Within DFT-HSE06, GdMoO4Cl [C2/m, monoclinic] is found to have an electronic permittivity of 3.38, a refractive index of 1.84, a birefringence of 0.103, a reflectance below the gap of 0.087 and an electronic polarisability of 13.2 Å³ per formula unit.

Within r2SCAN+U and HSE06, tusionite (MnSn(BO3)2) is found to have an electronic permittivity of 3.30, an ionic permittivity of 5.79, a refractive index of 1.82, a birefringence of 0.109, a reflectance below the gap of 0.084 and an electronic polarisability of 10.5 Å³ per formula unit. In the lab, it shows a refractive index of 1.854 (tusionite, at 589 nm).

Within DFT-r2SCAN, Nd(HCO2)3 [R3m] is found to have an electronic permittivity of 2.93, an ionic permittivity of 3.84, a refractive index of 1.71, a birefringence of 0.015, a reflectance below the gap of 0.069 and an electronic polarisability of 12.3 Å³ per formula unit.

monoclinic MnGeO3 was studied in DFT-HSE06, where its electronic permittivity equals 3.54, its refractive index equals 1.88, its birefringence equals 0.045, its reflectance below the gap equals 0.093 and its electronic polarisability equals 6.52 Å³ per formula unit. As measured, MnGeO3 (orthopyroxene (enstatite type), Pbca) has a refractive index of 1.833 (single crystal, at 589 nm, middle principal value).

Within r2SCAN+U and HSE06, Co2ScSnO6 [R3] is found to have an electronic permittivity of 4.73, an ionic permittivity of 7.89, a refractive index of 2.17, a birefringence of 0.063, a reflectance below the gap of 0.137 and an electronic polarisability of 14.2 Å³ per formula unit.

Within DFT-r2SCAN, Ba2TeO5 [C2, monoclinic] is found to have an electronic permittivity of 2.98, an ionic permittivity of 4.94, a refractive index of 1.73, a birefringence of 0.070, a reflectance below the gap of 0.071 and an electronic polarisability of 15.5 Å³ per formula unit.

Within r2SCAN and HSE06, Na5CoO2S [P4/mmm, tetragonal] is found to have an electronic permittivity of 3.35, an ionic permittivity of 6.27, a refractive index of 1.83, a birefringence of 0.126, a reflectance below the gap of 0.086 and an electronic polarisability of 17.4 Å³ per formula unit.

CrAsTe [P213] was studied in DFT-HSE06, where its electronic permittivity equals 15.7, its refractive index equals 3.97, its birefringence equals 0.000, its reflectance below the gap equals 0.357 and its electronic polarisability equals 12.9 Å³ per formula unit.

Within DFT-r2SCAN, GaAlN2 [I-42d] is found to have an electronic permittivity of 4.80, an ionic permittivity of 4.07, a refractive index of 2.19, a birefringence of 0.002, a reflectance below the gap of 0.139 and an electronic polarisability of 5.81 Å³ per formula unit. In the lab, Al0.5Ga0.5N (alloy, P63mc) shows an electronic permittivity of 4.4 (film, in the basal plane, infrared ellipsometry).

CsIn(HPO4)2 [P-1, triclinic] was studied in DFT-r2SCAN, where its electronic permittivity equals 2.62, its ionic permittivity equals 4.60, its refractive index equals 1.62, its birefringence equals 0.025, its reflectance below the gap equals 0.056 and its electronic polarisability equals 15.5 Å³ per formula unit.

Within DFT-HSE06, CsZr2(AsO4)3 [R-3c, rhombohedral] is found to have an electronic permittivity of 2.97, a refractive index of 1.72, a birefringence of 0.045, a reflectance below the gap of 0.071 and an electronic polarisability of 28.1 Å³ per formula unit.

Within r2SCAN and r2SCAN+rVV10, BaMgS2 (barium magnesium sulfide) [Pnma, orthorhombic] is found to have an electronic permittivity of 4.40, an ionic permittivity of 6.65, a refractive index of 2.10, a birefringence of 0.022, a reflectance below the gap of 0.126 and an electronic polarisability of 13.2 Å³ per formula unit.

cubic K2Sn2O3 was studied in DFT-HSE06, where its electronic permittivity equals 4.39, its refractive index equals 2.10, its birefringence equals 0.000, its reflectance below the gap equals 0.125 and its electronic polarisability equals 18.5 Å³ per formula unit.

Within DFT-HSE06, Li3Sr2TaN4 (lithium strontium tantalum nitride) [Pnnm, orthorhombic] is found to have an electronic permittivity of 4.83, a refractive index of 2.20, a birefringence of 0.050, a reflectance below the gap of 0.140 and an electronic polarisability of 18.2 Å³ per formula unit.

Within DFT-HSE06, Ba7Hf(BO3)6 [R-3, rhombohedral] is found to have an electronic permittivity of 3.00, a refractive index of 1.73, a birefringence of 0.011, a reflectance below the gap of 0.072 and an electronic polarisability of 46.1 Å³ per formula unit.

MgGeTeO6 [P-31c, trigonal] was studied in DFT-r2SCAN, where its electronic permittivity equals 3.47, its ionic permittivity equals 6.18, its refractive index equals 1.86, its birefringence equals 0.192, its reflectance below the gap equals 0.091 and its electronic polarisability equals 10.5 Å³ per formula unit.

Within r2SCAN and r2SCAN+rVV10, GeI2 [R-3m, rhombohedral] is found to have an electronic permittivity of 7.11, an ionic permittivity of 30.5, a refractive index of 2.67, a birefringence of 0.588, a reflectance below the gap of 0.207 and an electronic polarisability of 17.2 Å³ per formula unit.

Within r2SCAN+U and HSE06, K2NiF4-type K2FeF4 is found to have an electronic permittivity of 2.04, an ionic permittivity of 6.22, a refractive index of 1.43, a birefringence of 0.011, a reflectance below the gap of 0.031 and an electronic polarisability of 6.90 Å³ per formula unit.

Ba2FeO3F [P4/nmm, tetragonal] was studied in DFT-HSE06, where its electronic permittivity equals 3.84, its refractive index equals 1.96, its birefringence equals 0.149, its reflectance below the gap equals 0.105 and its electronic polarisability equals 12.9 Å³ per formula unit.

Within r2SCAN+U and HSE06, SrNiF5 (strontium nickel fluoride) [C2/c, monoclinic] (remark: has imaginary modes) is found to have an electronic permittivity of 2.33, an ionic permittivity of 2.85, a refractive index of 1.53, a birefringence of 0.037, a reflectance below the gap of 0.044 and an electronic polarisability of 7.80 Å³ per formula unit.

Ag2ZrF7 [C2/c] was studied in DFT-HSE06, where its electronic permittivity equals 5.51, its refractive index equals 2.35, its birefringence equals 1.574, its reflectance below the gap equals 0.162 and its electronic polarisability equals 17.2 Å³ per formula unit.

BiCr(PO4)2 [P-3m1] was studied in DFT-HSE06, where its electronic permittivity equals 3.66, its refractive index equals 1.91, its birefringence equals 0.004, its reflectance below the gap equals 0.098 and its electronic polarisability equals 16.6 Å³ per formula unit.

cubic perovskite CsSrCl3 was studied in r2SCAN and r2SCAN+rVV10, where its electronic permittivity equals 2.48, its refractive index equals 1.58, its birefringence equals 0.000, its reflectance below the gap equals 0.050, its electronic polarisability equals 14.0 Å³ per formula unit and its highest polar longitudinal frequency equals 290 cm-1.

Within r2SCAN+U and HSE06, Sr4FeMoO8 (strontium iron molybdenum oxide) [C2/m, monoclinic] is found to have an electronic permittivity of 4.43, an ionic permittivity of 22.1, a refractive index of 2.11, a birefringence of 0.099, a reflectance below the gap of 0.127 and an electronic polarisability of 24.9 Å³ per formula unit.